Calculated properties

CuCo2S4 in No. 227; r2SCAN meta-GGA; average volume per atom 15.0 Å3/atom [measured: volume 15.14 Å³/atom (diffraction)]
CoInSn in No. 70; r2SCAN meta-GGA; average volume per atom 18.3 Å3/atom
Ag2SeF6 in No. 136; r2SCAN meta-GGA; average volume per atom 16.0 Å3/atom
BaFeGe3 in I4mm; r2SCAN meta-GGA; average volume per atom 21.4 Å3/atom
Sr2ZnBiN in No. 123; r2SCAN meta-GGA; average volume per atom 24.2 Å3/atom
Nb2RhPd in No. 123; r2SCAN meta-GGA; average volume per atom 15.9 Å3/atom
CsCeAgS3 in No. 63; r2SCAN+rVV10; average volume per atom 27.4 Å3/atom
NiRh4CuGa2 in No. 123; r2SCAN meta-GGA; average volume per atom 13.0 Å3/atom
Na2Tl2P2Se6 in C2/m; r2SCAN+rVV10; average volume per atom 28.4 Å3/atom
KBaCrCl6 in No. 163; r2SCAN+U+rVV10; average volume per atom 29.1 Å3/atom
Li2FeP2O7 in No. 15; r2SCAN+U; average volume per atom 12.7 Å3/atom
Ti6Fe5Cu in No. 71; r2SCAN meta-GGA; average volume per atom 13.5 Å3/atom
La4GeP2S in No. 10; r2SCAN+rVV10; average volume per atom 27.8 Å3/atom
LaNbRu in No. 129; r2SCAN meta-GGA; average volume per atom 23.1 Å3/atom
Eu6SeO12 in No. 148; r2SCAN meta-GGA; average volume per atom 14.0 Å3/atom
Li5Au5Ge2 in No. 166; r2SCAN meta-GGA; average volume per atom 16.5 Å3/atom
CoMn3N4 in No. 121; r2SCAN meta-GGA; average volume per atom 10.9 Å3/atom
MoCr7 in No. 166; r2SCAN meta-GGA; average volume per atom 13.3 Å3/atom
CaTiTaIr2 in I-4m2; r2SCAN meta-GGA; average volume per atom 20.0 Å3/atom
MnNi14Ga in No. 38; r2SCAN meta-GGA; average volume per atom 10.9 Å3/atom
La2Ni3As in No. 69; r2SCAN meta-GGA; average volume per atom 20.0 Å3/atom
ZrTaW in No. 74; r2SCAN meta-GGA; average volume per atom 19.3 Å3/atom
Ca3Pt5Zn6 in No. 59; r2SCAN meta-GGA; average volume per atom 17.9 Å3/atom
Zr3TeI7 in No. 156; r2SCAN+rVV10; average volume per atom 35.7 Å3/atom
Zr5InSb2 in No. 140; r2SCAN meta-GGA; average volume per atom 22.3 Å3/atom
SrCa2LaRu in P4/mmm; r2SCAN meta-GGA; average volume per atom 36.5 Å3/atom
K3NaV2Cl9 in No. 12; r2SCAN+U+rVV10; average volume per atom 24.7 Å3/atom
La3Fe2Cu2Si4 in No. 71; r2SCAN meta-GGA; average volume per atom 19.4 Å3/atom
Ba3Rh2In2 in Pbcm; r2SCAN meta-GGA; average volume per atom 30.4 Å3/atom
K3PrDy2O6 in No. 12; r2SCAN meta-GGA; average volume per atom 16.7 Å3/atom
C20H18N2O8 in No. 2; r2SCAN+rVV10; average volume per atom 8.9 Å3/atom [measured: volume 9.65 Å³/atom (293 K, diffraction)]
Fe4Ni15Sb in No. 123; r2SCAN meta-GGA; average volume per atom 11.2 Å3/atom